Computed values

Within r2SCAN+rVV10, InS (C2/m, No. 12) is found to have a compression modulus of 36 GPa. Li2PaIrO6 (R-3) was studied in r2SCAN, where its avg. Bader charge (Li) equals 0.90 e, its avg. Bader charge (Pa) equals 2.99 e, its avg. Bader charge (Ir) equals 2.12 e and its avg. Bader charge (O) equals -1.15 e. Mn2Ni (I41/amd) was studied in r2SCAN, where its theoretical bandgap energy equals 0.0 eV. Within HSE06, Ba3In2O4S2 (I4/mmm) is found to have a theoretical min. direct gap of 1.29 eV and a theoretical electronic band gap E_g with SOC included of 1.23 eV. MoCr₂Pd₉ (P4/mmm, No. 123) was studied in r2SCAN + SOC, where its magnetocrystalline anisotropy constant equals -0.11 MJ/m³ and its magnetic anisotropy energy (MAE) equals -0.063 meV per magnetic atom. Within r2SCAN, FeGe (I4/mmm, No. 139) is found to have a net spin moment of 1.2 μ_B/atom. In experiments on FeGe (cubic B20, P213), the saturation moment per atom is 0.5 μB. The 193Ir Mössbauer spectrum of DyIr₂B₂ (Fddd, No. 70) was studied in r2SCAN, where its δ_IS (Ir, rel. to Ir metal) equals 1.03 mm/s. ordered TlBr₀.₅Cl₀.₅ (Fm-3m, No. 225) was studied in r2SCAN+rVV10, where its ΔH_f equals -1.1 eV/atom.